{"formula": "cubic Fe3Pt", "sg": "Pm-3n, No. 223", "xc": "r²SCAN", "maximum atomic magnetic moment μ_max [Bohr magnetons]": 3.05, "μ_0M_s [T]": 2.06, "absolute value of the spin polarization at EF [%]": 50, "energy advantage of parallel spin alignment over the best alternative arrangement [meV per magnetic atom]": 243, "experimental value": "Fe3Pt (Cu3Au (L1_2) type, ordered, Pm-3m): saturation moment per atom = 2.2 μB (extrapolated to 0 K, magnetization); Fe3Pt (Pm-3m): ordered moment = 2.7 μB (for Fe)"}
{"formula": "orthorhombic CaMnO3", "xc": "r²SCAN", "maximum atomic magnetic moment μ_max [Bohr magnetons]": 2.41, "μ_0M_s [T]": 0.00, "energy advantage of parallel spin alignment over the best alternative arrangement [meV per magnetic atom]": -42, "experimental value": "ordered moment = 2.6 μB (perovskite, for Mn, neutron diffraction)"}